Ba5Hf4Se13 (I4/mmm, tetragonal) (constrained to the Ba5Hf4S13 lattice) was studied in hybrid DFT (HSE06), where its computed band-gap energy equals 0.3 eV.
TiTa4Mn5 (P4/mmm, tetragonal) was studied in hybrid DFT (HSE06), where its computed band-gap energy equals 0.0 eV.
Cs4TaSb3N8 (P-4, tetragonal) was studied in LAK, where its computed band-gap energy equals 2.3 eV.
ZrTa3 (Fm-3m, cubic) (constrained to the TiTa3 lattice) was studied in hybrid DFT (HSE06), where its computed band-gap energy equals 0.0 eV.
tetragonal SrSnO3 (+3% equibiaxial strain in (001)) was studied in hybrid DFT (HSE06), where its computed band-gap energy equals 3.0 eV. Experimentally, SrSnO3 (Pnma) has an optical gap of 3.88 eV (298 K, direct allowed, undoped sample, UV-visible absorption).
K3AsS4 (I-43m, cubic) (constrained to the Rb3AsS4 lattice) was studied in hybrid DFT (HSE06), where its computed band-gap energy equals 3.3 eV.
Within DFT (r2SCAN), Ni6CoSi7 (P4/mmm, tetragonal) (-1% equibiaxial strain in (100)) is found to have a computed band-gap energy of 0.0 eV.
ZnIn3AsSe4 (P1, triclinic) (P1 site ordering, fraction of unlike pairs = 39%) was studied in PBEsol+D3, where its computed band-gap energy equals 0.6 eV.
Within hybrid DFT (HSE06), AlGa4NP4 (R3m, rhombohedral) (-3% equibiaxial strain in (0001)) is found to have a computed band-gap energy of 0.7 eV.
ordered CdS0.375Se0.5Te0.125 (P4/mmm, tetragonal) was studied in hybrid DFT (HSE06), where its computed band-gap energy equals 0.0 eV.
Within rev-vdW-DF2, PbSnTe2 (P-1, triclinic) (C2/m ordering) is found to have a computed band-gap energy of 0.3 eV.
Within rVV10+SOC, Zr3WSe8 (R-3m, rhombohedral) is found to have a computed band-gap energy of 0.0 eV.
Within hybrid DFT (HSE06), YPt2Sb (P63/mmc) is found to have a computed band-gap energy of 0.0 eV.
Within HSE12s, Au2InSn (P4/mmm, tetragonal) is found to have a computed band-gap energy of 0.0 eV.
Within DFT-LDA, InZnVF6 (P312, trigonal) (FM ordering) is found to have a computed band-gap energy of 0.0 eV.
Mg2Cu (P-3m1) (on the lattice of Al2Cu) was studied in DFT (r2SCAN), where its computed band-gap energy equals 0.0 eV. As measured, unstrained Mg2Cu (Fddd) has a band gap of 0 eV (metallic, no gap).
La2YMn4Sn4 (Immm, orthorhombic) was studied in HISS (remark: not the ground state), where its computed band-gap energy equals 0.0 eV.
Within DFT-LDA, Hf2TiSe6 (C2/m, monoclinic) (+1% [010] uniaxial strain, lateral dimensions fixed) (remark: doubtful: the gap is so narrow that the bands may be crossed or inverted) is found to have a computed band-gap energy of 0.0 eV.
TiAlB4 (P6/mmm, hexagonal) was studied in DFT (r2SCAN), where its computed band-gap energy equals 0.0 eV.
Within hybrid DFT (HSE06), rock-salt YN (Fm-3m) is found to have a computed band-gap energy of 1.1 eV. In the lab, it shows a band gap of 1.5 eV.
AlGaP2Te4Se4 (P1) (-0.5% uniaxial strain along [100]) was studied in TASK, where its computed band-gap energy equals 1.5 eV.
Within hybrid DFT (HSE06), Cs2CeBr6 (P-3m1, trigonal) (constrained to the Cs2CeCl6 lattice) is found to have a computed band-gap energy of 2.7 eV.
TiNbMn2 (P4/mmm) was studied in DFT (r2SCAN) (remark: doubtful), where its computed band-gap energy equals 0.0 eV.
La5Cd2Sn (I4/mcm, tetragonal) (-1.2% equibiaxial strain in (001)) was studied in HSE12s, where its computed band-gap energy equals 0.0 eV.
CuNi2VS4 (P-42m) was studied in N12, where its computed band-gap energy equals 0.0 eV.
Within rSCAN, Li2ZnSi (F-43m, cubic) is found to have a computed band-gap energy of 0.4 eV.
MnFeGe2 (P4/mmm, tetragonal) (-1.5% equibiaxial strain in (100)) was studied in DFT (PBEsol), where its computed band-gap energy equals 0.0 eV.
CuNb13O33 (C2/m, monoclinic) (+1.5% equibiaxial strain in (100)) was studied in AM05, where its computed band-gap energy equals 0.9 eV.
Within hybrid DFT (HSE06), Fe4CoNi3 (P4/mmm, tetragonal) is found to have a computed band-gap energy of 0.0 eV.
Y2MnZrS6 (R3, rhombohedral) (+1.6% equibiaxial strain in (10-10)) was studied in DFT (PBEsol), where its computed band-gap energy equals 0.8 eV.
Cs2MnCl5Br (I4mm) (spins parallel) was studied in hybrid DFT (HSE06), where its computed band-gap energy equals 1.9 eV.
Within PBEsol+DMFT, tetragonal SrCuO2 (+0.75% [001] uniaxial strain) is found to have a computed band-gap energy of 0.0 eV. In the lab, unstrained SrCuO2 (Cmcm) shows a band gap of 1.42 eV (single crystal, 300 K, polarized absorption).